compound; symmetry; case; theory; remark; result; experiment
AgCu4In; F-43m; neutral indium vacancy (V_In), 24-atom simulation cell; r2SCAN; -; density of states within about 0.4 eV of the Fermi energy 0.328 states/eV per atom; -
CoNi2; -; (0001) film, about 12 Å thick ({111} on the underlying cubic axes); MVS; -; calculated band gap 0.0 eV; -
HZn2BO4; P21; neutral zinc vacancy (V_Zn) (site 2 of 2), 32-atom simulation cell; LDA; -; "calculated maximum gap around the Fermi energy 3.043 eV; calculated HOMO-LUMO energy gap ΔEHL 0.000 eV"; undoped HZn2BO4 (P21): band gap 5.33 eV (powder, 295 K, diffuse reflectance)
Ti4IrCu (110) surface; P4/mmm; 6.4 Å thin film; LDA; -; WF 3.7 eV; -
Cd3Zn2S3Te2; Cm; Hg substituting for Cd (site 2 of 3), 1 in 9; PBEsol; -; substitutional energy 0.8 eV; -
PdNi2Sn4; C2/m; -; PET-OMat-S (machine-learned potential); without LO-TO splitting; highest phonon wavenumber at q = 0 (without LO–TO splitting) 209 cm-1; -
RhPdIn2; P4/mmm; neutral interstitial carbon atom (C_i), 32-atom simulation cell; HSEsol; -; density of states within about 0.4 eV of the Fermi energy 0.321 states/eV per atom; -
CoNi2InSb (11-20) surface; P-6m2; 4.1 Å thin film; SevenNet-0 (machine-learned potential); -; surface energy per unit area 1.0 J/m2; -
Sc3HfO6; P21/m; -; r2SCAN; -; Debye temperature derived from elastic moduli 584.8 K; -
Ba4Sc3O10; I4/mmm; strontium-for-barium substitution (Sr_Ba) (12-fold site), 1 out of 8; PBEsol; -; density of states within about 0.4 eV of the Fermi energy 0.942 states/eV per atom; -
CoZnSb; F-43m; -; LDA; -; density of states within about 0.4 eV of the Fermi energy 0.779 states/eV per atom; -
Mg3MnO4 (100) surface; I4/mmm; 10.6 Å thin film; HSE12; not the ground state; calculated band gap 2.2 eV; -
BaAuO2; P63/mmc; S substituting for O, 1 in 16; LDA; -; density of states within about 0.4 eV of the Fermi energy 1.100 states/eV per atom; -
AgBi2F8 (110) surface; C2/m; 7.0 Å thin film; PBEsol; -; WF 6.5 eV; -
Zr3Ti3Ir2; R32; -; vdW-DF3-opt2; -; density of states within about 0.4 eV of the Fermi energy 1.238 states/eV per atom; -
HfMo2Ga2; -; thin film exposing the (100) face, ~10 Å thick, indexed on the ordered crystal's axes, outermost Ga replaced by In; HSE06; -; density of states within about 0.2 eV of the Fermi energy 0.500 states/eV per atom; -